Calculated properties

formula  space group  case  functional  remark  theoretical band gap [eV]  experiment
Ge₂Si₃  C2/c, No. 15  (110) facet, d_slab = 9.4 Å, hydrogen termination  N12-SX  -  2.09  -
BaPd₂AsSb  Fmmm, No. 69  -  MS-PBEl  -  0.00  -
Ge₅SSe₃Te  R3m, No. 160  (112̄0) facet, 4.0 Å thin film  BLYP  -  1.03  -
Ca₂LaZn₃  P4/mmm, No. 123  (110) facet, 10.2 Å thin film  HSE06  -  0.00  -
K2AgAuS2  C2/m  (010) surface, 12.6 Å film  HSE06  -  3.01  -
VW₂Si₆  I4/mmm, No. 139  -  r2SCAN  -  0.00  -
Ba4Te3Se  Im-3m  -  PBEsol0  -  2.15  -
VCo₂Ga₃  P4/mmm, No. 123  (110) facet, 3.9 Å thin film  r2SCAN  -  0.00  -
Au2Cu2Sn3Bi  P3m1  (11-20) surface, 10.7 Å film  PBEsol  -  0.00  -
Ta₄GeSi  -  (101) slab, approx. thickness 8 Å, Pb instead of the outermost Ge  HSE12s+SOC  -  0.00  -
Ni₃Al  Pmmn, No. 59  (100) facet, 4.0 Å thin film  PBEsol  -  0.00  bulk Ni3Al (phase not stated): band gap = 0 eV (metallic, no gap)
YPt₂Pd₃  R3̄m, No. 166  (0001) facet, 7.0 Å thin film  r2SCAN  -  0.00  -
Cd4HgO5  C2/m  -  HSE06  doubtful  0.27  -
Fe₃CoNi₆  P2₁/m, No. 11  (010) facet, 6.0 Å thin film  HSE06  -  0.00  -
Mg₃Hg₂Se₅  I4̄m2, No. 119  (100) facet, 4.3 Å thin film  HISS  -  2.66  -
AgAuPdSn  P3m1  (11-20) surface, 6.2 Å film  HSE03  -  0.00  -
C15 TiCo2  Fd-3m  -  r2SCAN-L  -  0.00  -
Ta₃Nb₃W₄Mo₄  Cmmm, No. 65  -  r2SCAN  -  0.00  -
Au5In2Sb2  P-3m1  (11-20) surface, 4.1 Å film  HISS  -  0.00  -
Mg₂Si  P4/nmm, No. 129  (100) facet, 6.2 Å thin film  mBEEF  -  0.00  bulk Mg2Si (Fm-3m): band gap = 0.77 eV (extrapolated to 0 K)
Ag₂Cu₇  Immm, No. 71  (110) facet, 8.4 Å thin film  r2SCAN+SOC  -  0.00  -
LaRhNiSi₂  P4/nmm, No. 129  -  HSE06  -  0.00  -
V₃Cu  Cmmm, No. 65  -  optPBE-vdW  -  0.00  -
KAg₃Te₂  C2/m, No. 12  (110) facet, 8.6 Å thin film  HSE06  -  1.60  -